We ran r2SCAN+rVV10 on tetragonal ordered Mg0.5Hg0.5SnSb2 (I-4, tetragonal) and found that its volume is 34.3 Å³ per atom.
When rhombohedral Al5N3PAs (R3m, rhombohedral) (at 5 gigapascals) is calculated with GGA-PBEsol (remark: doubtful: the cell's symmetry or starting geometry may have kept it from a lower structure), the volume is 13.4 Å³ per atom.
When rhombohedral BaRuF6 (R-3m, rhombohedral) is calculated with GGA-PBEsol, the volume is 14.3 Å³ per atom.
We ran GGA-PBEsol on B5PAs3Sb (R3m) (-1% biaxial strain in the (0001) plane) and found that its volume is 13.8 Å³ per atom.
When rhombohedral In2CO (R-3m, rhombohedral) (+0.8% biaxial strain parallel to (0001)) is calculated with r²SCAN, the volume is 15.0 Å³ per atom.
When tetragonal MgZn2S2Se (I4mm, tetragonal) is calculated with GGA-PBEsol, the volume is 18.3 Å³ per atom.
Experiment gives unstrained SiO2 (P6222) a volume of 13.23 Å³/atom (diffraction). We ran GGA-PBEsol on SiO2 (P6222) (+1.6% uniaxial strain along [0001]) and found that its volume is 13.8 Å³ per atom.
As measured, unstrained GdBi2O4Cl (P4/mmm) has a volume of 16.75 Å³/atom (diffraction). When GdBi2O4Cl (P4/mmm) (-3% biaxial strain in the (001) plane) is calculated with HSE, the volume is 16.3 Å³ per atom.
We ran SevenNet-0 (machine-learned potential) on rhombohedral HfZr3VO10 (R3m, rhombohedral) and found that its volume is 10.9 Å³ per atom.
When PdSi2 (Pnnm) is calculated with GGA-PBEsol, the volume is 15.6 Å³ per atom.
When orthorhombic CoPd2 (Immm, orthorhombic) (+0.75% biaxial strain parallel to (001)) is calculated with MEAM (force field), the volume is 13.5 Å³ per atom.
When trigonal In5SbS9 (P31m, trigonal) is calculated with LDA, the volume is 22.0 Å³ per atom.
When rhombohedral Y2CoWO6 (R-3, rhombohedral) (nonmagnetic calculation) is calculated with r2SCAN+rVV10, the volume is 11.0 Å³ per atom.
We ran PET-OMat-S (machine-learned potential) on LaMnPtGe2 (I-4m2) (-1% biaxial strain in the (001) plane) and found that its volume is 19.3 Å³ per atom.
In the lab, SnO2 (P42/mnm) shows a volume of 11.91 Å³/atom (diffraction). We ran PBEsol+D3 on rutile SnO2 (P4_2/mnm, tetragonal) and found that its volume is 12.4 Å³ per atom.
When Hf4Fe2IrRh (P4/mmm) is calculated with PET-OMat-S (machine-learned potential), the volume is 16.7 Å³ per atom.
We ran GGA-PBEsol on tetragonal Ce2Pt4ZnSn3 (P-4m2, tetragonal) (-2.25% biaxial strain parallel to (110)) and found that its volume is 20.9 Å³ per atom.
We ran r²SCAN on Hg2SnGeP4 (I-4) and found that its volume is 23.9 Å³ per atom.
When tetragonal TiPd5Si (P4/mmm, tetragonal) is calculated with PET-OMat-S (machine-learned potential), the volume is 15.3 Å³ per atom.
When trigonal PtCu5Al4 (P3m1, trigonal) (-1.2% biaxial strain parallel to (0001)) is calculated with GGA-PBEsol, the volume is 13.3 Å³ per atom.
We ran r2SCAN+D3(BJ) on orthorhombic C6H11NO2 (Pna2_1, orthorhombic) (at 2 gigapascals) and found that its volume is 7.1 Å³ per atom.
We ran BEEF-vdW on tetragonal Mg4RuCu3 (P4/mmm, tetragonal) and found that its volume is 15.9 Å³ per atom.
When tetragonal Sc6IrCo (I4/mmm, tetragonal) is calculated with PET-OMat-S (machine-learned potential), the volume is 20.8 Å³ per atom.
When monoclinic Ti2N2O (C2/m, monoclinic) is calculated with r²SCAN, the volume is 9.9 Å³ per atom.
We ran SevenNet-0+D3(BJ) (machine-learned potential) on trigonal ordered CsLaTe0.5Se1.5 (P3m1, trigonal) and found that its volume is 36.9 Å³ per atom.
When orthorhombic Ta3W2Mo (Cmmm, orthorhombic) (-0.5% biaxial strain parallel to (100)) is calculated with r²SCAN, the volume is 16.7 Å³ per atom.
When cubic PuB12 (Fm-3m, cubic) is calculated with MACE-MPA-0 (machine-learned potential), the volume is 8.1 Å³ per atom.
When orthorhombic ordered In0.875Al0.125Sb (Amm2, orthorhombic) is calculated with r2SCAN+D3(BJ), the volume is 33.9 Å³ per atom.
When TiZrSnS6 (R-3) (R-3 order with 0% unlike pairs) is calculated with rev-vdW-DF2, the volume is 21.7 Å³ per atom.
We ran GGA-PBEsol on orthorhombic ordered Hg0.2Zn0.8S0.6Se0.4 (Imm2, orthorhombic) and found that its volume is 21.6 Å³ per atom.
We ran MACE-MPA-0 (machine-learned potential) on orthorhombic Ti2Co3Al (Cmmm, orthorhombic) and found that its volume is 12.7 Å³ per atom.
When tetragonal ordered ZnSe0.8Te0.2 (I4/mmm, tetragonal) is calculated with GGA-PBEsol, the volume is 19.3 Å³ per atom.